DFT results

When a two-dimensional crystal of stannous selenide (SnSe) is calculated with hybrid DFT (HSE06), the calculated band gap is 1.57 eV.
When Gd<sub>3</sub>SnC in Pm-3m, cubic is calculated with DFT-PBE (remark: doubtful), the N(E) within ~0.2 eV of E<sub>F</sub> is 0.541 states/eV per atom and the spin polarization around the Fermi energy is -11.54 %.
We ran DFT-PBE on InAu<sub>7</sub>O<sub>4</sub> in C2/m, monoclinic (+3% (100) biaxial strain) and found that its cell volume per atom is 19.6 Å^3/atom.
We ran PET-OMat-S (machine-learned potential) on NiCu<sub>4</sub> in R-3m, rhombohedral (+1.2% strain applied along the [0001] axis) and found that its cell volume per atom is 11.6 Å^3/atom.
Experiment gives GaAs (F-43m) a volume of 22.59 Å³/atom (diffraction). When ZB gallium monoarsenide is calculated with AM05, the cell volume per atom is 23.2 Å^3/atom.
When Hf<sub>3</sub>Ni<sub>2</sub>Si<sub>3</sub> in Cmcm, orthorhombic (+1.5% (001) biaxial strain) is calculated with PBE+SOC, the N(E) within ~0.4 eV of E<sub>F</sub> is 0.473 states/eV per atom.
When ScGaO<sub>3</sub> in Pnma, orthorhombic is calculated with DFT (r2SCAN), the structural energy difference relative to the C2/m form is -41.31 meV atom⁻¹.
When NiIn<sub>4</sub> in Ccce, orthorhombic (-1% (001) biaxial strain) is calculated with DFT-PBEsol, the N(E) within ~0.4 eV of E<sub>F</sub> is 0.483 states/eV per atom, the E<sub>strain</sub> is 2.038 meV atom⁻¹ and the direction-averaged in-plane stress σ<sub>ip</sub> (positive for tension) is -1.227 GPa.